Calculated properties

| Compound | Space group | System | Method | Remark | Result | measured |
|---|---|---|---|---|---|---|
| rhombohedral Li6SbBi | R-3m | substitutional Zn on the Li site (Zn(Li)) (next to 1 Bi, 10 Li and 3 Sb), under -0.5% of biaxial strain in the (0001) plane ({111} on the underlying cubic axes), 1 in 24 | vdW-DF | doubtful | energy of substitution 1.65 eV | - |
| monoclinic La2YScO6 | Pm | - | DFT-r2SCAN | - | effective mass of electrons 0.69 mₑ | - |
| trigonal GeSi4C | P3m1 | - | DFT-PBEsol | - | length of lattice vector a 3.604 angstrom; lattice parameter c 9.032 angstrom | - |
| rhombohedral ordered Mg0.5Cd0.5Se | R3m | - | PET-MAD-S 1.6 (machine-learned potential) | - | volume 27.5 Å³ per atom | - |
| cubic rubidium borohydride (001) | F-43m | 17.4 Å film | DFT-PBE | - | IP 6.55 eV | - |
| rhombohedral GeBi2Te4 | R3m | 2D sheet, 1 layer | rev-vdW-DF2 | - | heat of formation -0.12 eV/atom | - |
| trigonal ordered Cd0.5Zn0.5O (11-20) | P3m1 | 6.8 Å film | DFT-PBEsol | - | E_vac − E_CBM 4.94 eV | - |
| rutile-type silica | - | neutral vacancy on the Si sublattice (V(Si)), under -3.6% of biaxial strain in the (001) plane, 24-atom cell | DFT-r2SCAN | - | calculated largest gap near EF 6.309 eV; calculated highest occupied to lowest unoccupied eigenvalue gap 0.000 eV | undoped SiO2 (P42/mnm): optical gap 8.75 eV (single crystal, 290 K, optical absorption threshold) |
| Ru3Ga | P63/mmc | (0001) surface, 8.7 Å film | RPBE | - | electron work function 4.54 eV | - |
| monoclinic ordered Sn0.5Si0.5O2 | C2 | - | MACE-MPA-0 (machine-learned potential) | - | polycrystalline shear modulus in the Voigt-Reuss-Hill approximation 15.86 GPa; aggregate Young's modulus Y (VRH) 38.12 GPa | - |
| rock-salt lutetium bismuthide | Fm-3m | - | DFT-r2SCAN | - | volume 29.9 Å³ per atom | - |
| Ti2BC | - | (100)-cut slab, about 9 Å thick (on the ordered crystal's own axes) | DFT-PBEsol | - | electron work function 3.21 eV | - |
| Al4GeO8 | C2/m | (001) surface, 15.1 Å film | DFT-PBEsol | - | E_vac − E_CBM 4.59 eV | - |
| trigonal ordered InSe0.5S0.5 | P3m1 | 2D sheet, 3 layers | PBE+D3(BJ) | - | calculated electronic band gap 0.92 eV | - |
| monoclinic ordered Mg0.25Zn0.75O | Pm | - | DFT-PBEsol | - | calculated electronic band gap 1.06 eV | Mg0.25Zn0.75O (alloy, P63mc): band gap 3.83 eV (film, optical absorption) |
| 2H-tungsten ditelluride | - | 2D sheet, 2 layers | RPBE | - | E_vac − E_CBM 3.47 eV | - |
| Rh | Fm-3m | (110) surface, 13.4 Å film | DFT (LDA) | - | density of states within about 0.2 eV of the Fermi energy 1.501 states/eV per atom | - |
| rhombohedral ordered ZnSn0.5Si0.5O3 | R3 | - | DFT-PBEsol | - | calculated electronic band gap 2.30 eV | - |
| tetragonal titanium diantimonide | I4/mcm | neutral Sb-on-Ti antisite defect (Sb(Ti)), 24-atom cell | DFT-r2SCAN | - | density of states within about 0.4 eV of the Fermi energy 0.422 states/eV per atom | - |
| MgHg2STe2 | P3m1 | (11-20) surface, 6.7 Å film | DFT-r2SCAN | - | E_vac − E_CBM 4.19 eV | - |
| trigonal GaAl5N6 | P31m | - | r²SCAN+rVV10 | - | calculated largest gap near EF 4.185 eV; calculated highest occupied to lowest unoccupied eigenvalue gap 4.185 eV | - |
| trigonal MnNiSeTe (11-20) | P3m1 | 5.8 Å film | DFT-PBEsol | - | maximum site-projected spin moment 3.717 μB | - |
| potassium | - | (110)-cut slab, about 11 Å thick, with Cs for the outermost K | PBEsol+D3 | - | electron work function 2.22 eV | - |
| TiMoSe2Te2 | P3m1 | neutral Se-on-Te antisite (next to 3 Mo), 24-atom cell | DFT (LDA) | - | density of states within about 0.4 eV of the Fermi energy 0.414 states/eV per atom | - |